Computed values

- U2V2O11 (space group P21/c): hybrid DFT (HSE06) (remark: without LO-TO splitting) highest-frequency Γ mode without LO–TO splitting 1039 cm⁻¹
- Ga2Si3O9 (space group P6_3/mcm): DFT (r2SCAN) (remark: without LO-TO splitting) highest-frequency Γ mode without LO–TO splitting 1147 cm⁻¹
- Na3Sr2TaO6 (space group C2/m): DFT (r2SCAN) (remark: without LO-TO splitting) highest-frequency Γ mode without LO–TO splitting 661 cm⁻¹
- BaNd2NiO5 (space group Immm): DFT (r2SCAN) (remark: without LO-TO splitting) highest-frequency Γ mode without LO–TO splitting 684 cm⁻¹
- ZrMo2O8 (space group P-3m1): r2SCAN+rVV10 (remark: without LO-TO splitting) highest-frequency Γ mode without LO–TO splitting 1017 cm⁻¹
- CaMn2O4 (space group Pbcm): DFT (r2SCAN) (remark: without LO-TO splitting) highest-frequency Γ mode without LO–TO splitting 722 cm⁻¹
- cubic BaSnO3 (space group Pm-3m): DFT (r2SCAN) (remark: without LO-TO splitting) highest-frequency Γ mode without LO–TO splitting 615 cm⁻¹; vs observed: highest zone-centre phonon = 723 cm⁻¹ (cubic perovskite, single crystal, LO3 mode, flux-grown, far-IR spectroscopy)
- orthorhombic LaInO3 (space group Pnma): DFT (r2SCAN) (remark: without LO-TO splitting) highest-frequency Γ mode without LO–TO splitting 611 cm⁻¹
- SrNb2O4 (space group Pbcm): hybrid DFT (HSE06) (remark: without LO-TO splitting) highest-frequency Γ mode without LO–TO splitting 719 cm⁻¹
- La2S3 (space group Pnma): r2SCAN+rVV10 (remark: without LO-TO splitting) highest-frequency Γ mode without LO–TO splitting 312 cm⁻¹
- La2Ti2O7 (space group Cmc2_1): hybrid DFT (HSE06) (remark: without LO-TO splitting) highest-frequency Γ mode without LO–TO splitting 846 cm⁻¹
- La3SmFe4O12 (space group Pm): r2SCAN+U (remark: without LO-TO splitting) highest-frequency Γ mode without LO–TO splitting 663 cm⁻¹
- Hf7TiO16 (space group P-1): hybrid DFT (HSE06) (remark: without LO-TO splitting) highest-frequency Γ mode without LO–TO splitting 799 cm⁻¹
- Zr3TiO8 (space group I-42m): hybrid DFT (HSE06) (remark: without LO-TO splitting) highest-frequency Γ mode without LO–TO splitting 764 cm⁻¹
- columbite-type MgV2O6: DFT (r2SCAN) (remark: without LO-TO splitting) highest-frequency Γ mode without LO–TO splitting 957 cm⁻¹; vs observed: MgV2O6 (C2/m): highest zone-centre phonon = 925 cm⁻¹ (powder, Raman)
- double perovskite La2MgTiO6: r2SCAN+U (remark: without LO-TO splitting) highest-frequency Γ mode without LO–TO splitting 710 cm⁻¹; vs observed: highest zone-centre phonon = 722.2 cm⁻¹ (powder, Raman)
- Y2Ge3O9 (space group P6_3/m): DFT (r2SCAN) (remark: without LO-TO splitting) highest-frequency Γ mode without LO–TO splitting 923 cm⁻¹
- Ba2ZnTeO6 (space group Fm-3m): DFT (r2SCAN) (remark: without LO-TO splitting) highest-frequency Γ mode without LO–TO splitting 704 cm⁻¹
- LaY3Sc4O12 (space group Pm): hybrid DFT (HSE06) (remark: without LO-TO splitting) highest-frequency Γ mode without LO–TO splitting 672 cm⁻¹
- pyrochlore Sc2Si2O7 (space group Fd-3m): DFT (r2SCAN) (remark: without LO-TO splitting) highest-frequency Γ mode without LO–TO splitting 879 cm⁻¹
- SrAu2O4 (space group I4_1/a): DFT (r2SCAN) (remark: without LO-TO splitting) highest-frequency Γ mode without LO–TO splitting 624 cm⁻¹
- CaZrV2O8 (space group I-4m2): DFT (r2SCAN) (remark: without LO-TO splitting) highest-frequency Γ mode without LO–TO splitting 921 cm⁻¹
- perovskite LaTmO3: DFT (r2SCAN) (remark: without LO-TO splitting) highest-frequency Γ mode without LO–TO splitting 633 cm⁻¹
- NaY(SeO4)2 (space group I-4): DFT (r2SCAN) (remark: without LO-TO splitting) highest-frequency Γ mode without LO–TO splitting 857 cm⁻¹
- Hg2SiO4 (space group Pbcn): r2SCAN+D4 (remark: without LO-TO splitting) highest-frequency Γ mode without LO–TO splitting 947 cm⁻¹
- La2Si3O9 (space group P6_3/m): hybrid DFT (HSE06) (remark: without LO-TO splitting) highest-frequency Γ mode without LO–TO splitting 1073 cm⁻¹
- CaAlB3O7 (space group Cmme): DFT (r2SCAN) (remark: without LO-TO splitting) highest-frequency Γ mode without LO–TO splitting 1242 cm⁻¹
- fergusonite LaNbO4: DFT (r2SCAN) (remark: without LO-TO splitting) highest-frequency Γ mode without LO–TO splitting 801 cm⁻¹; vs observed: highest zone-centre phonon = 803.4 cm⁻¹ (monoclinic fergusonite, powder, 300 K, Raman spectroscopy)
- 1T-HfS2: r2SCAN+rVV10 (remark: without LO-TO splitting) highest-frequency Γ mode without LO–TO splitting 335 cm⁻¹; vs observed: highest zone-centre phonon = 340.2 cm⁻¹ (1T, 300 K, Raman scattering)
- SrNi2(AsO4)2 (space group R-3): r2SCAN+U (remark: without LO-TO splitting) highest-frequency Γ mode without LO–TO splitting 911 cm⁻¹
- BaTa2O6 (space group P-31m): DFT (r2SCAN) (remark: without LO-TO splitting) highest-frequency Γ mode without LO–TO splitting 773 cm⁻¹
- InAlO3 (space group P6_3/mmc): hybrid DFT (HSE06) (remark: without LO-TO splitting) highest-frequency Γ mode without LO–TO splitting 790 cm⁻¹